Calculated properties

TaNbW2S4Se4 (P-6m2), +1.6% biaxial strain in the (0001) plane, other dimensions held / PBE+D3(BJ) (remark: without LO-TO splitting) / maximum zone-center phonon frequency (no LO-TO splitting) 387 cm-1
LiHS (Ama2), +2.25% shear strain between [001] and [010] / PW91 / average high-frequency dielectric constant 3.189 / long-wavelength refractive index n$_{∞}$ averaged over polarisation directions 1.786
orthorhombic Cd$_{3}$Se$_{2}$Te (No. 44) / GGA-PBE / formation energy from the elements -0.57 eV/atom
orthorhombic ordered Ge$_{0.125}$Si$_{0.875}$ (No. 35), external pressure of 4.5 GPa / PET-OMAD-S (machine-learned potential) (remark: without LO-TO splitting) / maximum zone-center phonon frequency (no LO-TO splitting) 541 cm-1
monoclinic ordered Ge$_{0.25}$Si$_{0.75}$O$_{2}$ (No. 12), external pressure of 2 GPa / GGA-PBEsol / distance from oxygen to the furthest atom in its first coordination sphere 1.891 Å / volume strain ε$_{V}$ -0.715 %
cubic ordered Ti$_{0.5}$Hf$_{0.5}$O$_{2}$ (No. 216), constrained to the GeHfO$_{4}$ lattice / GGA-PBEsol / mean nearest-neighbour (NN) spacing 1.789 Å / ⟨d⟩ from the Ti site to its 4 NNs 1.768 Å
cubic ScN (scandium mononitride) (No. 225), ε_[111] = -1%, uniaxial / MACE-MPA-0 (machine-learned potential) / strain energy E$_{s}$ 1.469 meV per atom / uniaxial stress (tension positive) -4.082 GPa
Cd2ZnSeTe2 (P3m1) / r²SCAN / V/N 30.6 Å³/atom
monoclinic Ag$_{2}$CeYSe$_{4}$ (No. 12), constrained to the Na$_{2}$CeYSe$_{4}$ lattice / GGA-PBEsol / maximum site-projected spin moment 0.920 Bohr magnetons
hexagonal EuAgAs (No. 194) / GGA-PBEsol / total magnetic moment per atom 2.33 μB per atom; vs observed: saturation moment per atom = 2.25 μB (single crystal, in a saturating field, along c, 2 K, dc magnetization at 9 T)
rhombohedral CdMnSeTe (No. 160), ε_[0001] = -1%, uniaxial / PBE+U (remark: not the ground state) / reciprocal of the direction-averaged inverse hole effective mass 0.191 m0 / maximum site-projected spin moment 4.582 Bohr magnetons
tetragonal ZnCuO$_{2}$ (No. 123) / GGA-PBE / crystal density 6.413 g/cm^3 / mean nearest-neighbour (NN) spacing 2.022 Å / a 3.802 Å / unit cell dimension c 2.882 Å / ⟨d⟩ from the Zn site to its 8 NNs 2.386 Å
orthorhombic ordered Ta$_{0.5}$Nb$_{0.5}$P (No. 44) / WC / formation energy from the elements -1.06 eV/atom
BiSbTe$_{3}$, freestanding sheet / PBE+D3 (remark: without LO-TO splitting) / maximum zone-center phonon frequency (no LO-TO splitting) 167 cm-1
6H-cadmium(II) iodide (No. 164), +1.5% biaxial strain parallel to (0001) / PET-OMAD-S+D3(BJ) (machine-learned potential) / V/N 32.9 Å³/atom; vs observed: unstrained CdI2 (P3m1): volume = 35.47 Å³/atom (diffraction)
orthorhombic Pb$_{3}$Sn$_{3}$STe$_{5}$ (No. 47) / WC (remark: doubtful: it includes the strain energy of another functional's geometry) / formation energy from the elements -0.36 eV/atom
monoclinic HMnO$_{2}$ (No. 14), +3% strain along the [100] axis, no transverse cell relaxation / LDA / N(E) within ~0.4 eV of E$_{F}$ 0.443 states/eV per atom / near-E$_{F}$ spin polarization -86.95 % / maximum site-projected spin moment 1.876 Bohr magnetons / strain energy E$_{s}$ 6.882 meV per atom / uniaxial stress (tension positive) 11.20 GPa
monoclinic HfTaN$_{2}$ (No. 12), constrained to the HfMoN$_{2}$ lattice / GGA-PBEsol / N(E) within ~0.4 eV of E$_{F}$ 0.321 states/eV per atom
monoclinic YSc$_{2}$InN$_{4}$ (No. 10), ε_[001] = -0.5%, uniaxial / GGA-PBE / distance from indium to the furthest atom in its first coordination sphere 2.411 Å / average strain perpendicular to the loading direction 0.111 %
orthorhombic WFeCo$_{2}$P$_{2}$ (No. 26), -3% biaxial strain parallel to (001) / GGA-PBE / N(E) within ~0.4 eV of E$_{F}$ 0.704 states/eV per atom / near-E$_{F}$ spin polarization -11.00 % / maximum site-projected spin moment 1.974 Bohr magnetons / direction-averaged in-plane stress σ$_{ip}$ (positive for tension) -12.08 GPa
BaSrTi2O6 (P4mm), -1.5% biaxial strain in the (001) plane / GGA-PBEsol / V/N 12.1 Å³/atom
monoclinic Hf$_{2}$VC$_{3}$ (No. 12), ε_[010] = +1%, uniaxial / GGA-PBE / a 13.83 Å / lattice parameter b 3.215 Å / unit cell dimension c 6.347 Å / crystal density 10.73 g/cm^3 / mean nearest-neighbour (NN) spacing 2.192 Å / smallest first-neighbour distance of vanadium 2.118 Å
orthorhombic ordered Mg$_{0.25}$Cd$_{0.75}$Se (No. 38), +3% strain along the [100] axis, no transverse cell relaxation / HSE06@PBE / calculated band-gap energy 1.56 eV
NiAs-type titanium monoantimonide (No. 194) / r²SCAN / N(E) within ~0.2 eV of E$_{F}$ 0.837 states/eV per atom / mean Fermi velocity ⟨v$_{F}$⟩ 2.655 10⁵ m/s
GaN (P-6m2) / vdW-DF2 (remark: doubtful: it relaxed to a cell whose proportions differ from the given one's by over 8%) / V/N 16.5 Å³/atom; vs observed: GaN (P63mc): volume = 11.52 Å³/atom (diffraction)
NaBaTiBiO6 (F-43m, cubic), with the lattice vectors of NaBaZrBiO6 / AM05 / calculated E$_{g}$^dir 0.193 eV
rhombohedral LiPO$_{2}$ (No. 166) / GGA-PBEsol / calculated band-gap energy 0.57 eV
tetragonal TaAgAl$_{2}$ (No. 139) / GGA-PBE / N(E) within ~0.2 eV of E$_{F}$ 0.685 states/eV per atom / mean Fermi velocity ⟨v$_{F}$⟩ 3.074 10⁵ m/s
trigonal ZnSnN$_{2}$ (zinc tin nitride) (No. 156) / LDA (remark: without LO-TO splitting) / maximum zone-center phonon frequency (no LO-TO splitting) 633 cm-1
tetragonal Fe (elemental iron) (No. 139), ε_[100] = +1.6%, uniaxial / LDA / N(E) within ~0.4 eV of E$_{F}$ 1.355 states/eV per atom / maximum site-projected spin moment 1.388 Bohr magnetons / strain energy E$_{s}$ 5.109 meV per atom / uniaxial stress (tension positive) 8.347 GPa; vs observed: unstrained Fe (γ (fcc)): ordered moment = 0.7 μB (for Fe, precipitates in fcc copper, 1.5-4.6 K, neutron diffraction)
PbTiO3 (R3m) / BLYP / calculated E$_{g}$^dir 2.756 eV
hexagonal Co$_{2}$Si (dicobalt silicide) (No. 194), external pressure of 16 GPa / GGA-PBEsol / N(E) within ~0.2 eV of E$_{F}$ 0.802 states/eV per atom